Calculated properties

formula & symmetry & system & functional & remark & result & observed \\
\hline
Sr4Cu15AgAs8 & Cm & - & SOGGA11 & - & D(E) averaged from about 0.4 eV below to about 0.4 eV above E$_F$ 0.240 states/eV per atom & - \\
β-GaSe & - & Ru$_\text{Ga}$ center, 1 in 16 & MS1 & - & theoretical energy of the lowest unoccupied state relative to the highest occupied state 0.000 eV & - \\
(101)-oriented Y$_5$PtAu$_4$ surface & P4/mmm & 13.9 Å film & HSE06 hybrid DFT & - & D(E) averaged from about 0.2 eV below to about 0.2 eV above E$_F$ 0.481 states/eV per atom & - \\
half-Heusler TiPdGe & - & - & DFT-LDA & - & theoretical widest band gap in the vicinity of the Fermi level 0.738 eV; theoretical energy of the lowest unoccupied state relative to the highest occupied state 0.738 eV & - \\
Ba$_3$SrNi$_2$O$_8$ & Amm2 & - & DFT (PBEsol) & - & formation energy per atom -2.0 eV/atom & - \\
TaMoS$_3$Se & P-3m1 & neutral V$_\text{Se}$ center, 36-atom cell, from the pure elements & rev-vdW-DF2 & doubtful: it includes the strain energy of another functional's geometry & formation enthalpy 2.5 eV & - \\
FeTa$_2$O$_6$ & C2/m & - & MACE-MPA-0 (machine-learned potential) & - & average volume per atom 13 Å³/atom & FeTa2O6 (P42/mnm): volume 11.52 Å³/atom (diffraction) \\
(11-20)-oriented InAl$_3$PAs$_3$ surface & R3m & 8.1 Å film & r²SCAN+SOC & doubtful: it includes the strain energy of another functional's geometry & surface formation energy 0.8 J/m² & - \\
InGe & P4/mmm & - & HSE06 hybrid DFT & doubtful: it includes the strain energy of another functional's geometry & mixing enthalpy (reference states: In and Ge, both in space group I4/mmm) 34.93 meV/atom & - \\
Zr$_4$Sb$_2$AsP & P-3m1 & - & r2SCAN meta-GGA & - & D(E) averaged from about 0.4 eV below to about 0.4 eV above E$_F$ 0.308 states/eV per atom & - \\
(110)-oriented NaAgC$_2$ surface & P4/mmm & 10.5 Å film & PBEsol+D3(BJ) & - & valence band maximum below the vacuum level 5.5 eV & - \\
MgScHf & - & (100) slab, about 8 Å thick, with In for the outermost Mg & mBEEF & - & work function 3.4 eV & - \\
BaPbCu4O4 & I-4m2 & - & MACE-MPA-0 (machine-learned potential) & - & average volume per atom 16 Å³/atom & - \\
(100)-oriented orthorhombic perovskite NaOsO$_3$ surface & - & 8.0 Å film & HSE06 hybrid DFT & - & work function 4.9 eV & - \\
CoB & Pnma & - & PET-OMat-S (machine-learned potential) & - & B$_0$ 294 GPa & - \\
Rb$_2$CdGe & Cmcm & As$_\text{Ge}$ center, 1 in 8 & SG4 & - & theoretical energy of the lowest unoccupied state relative to the highest occupied state 0.000 eV & - \\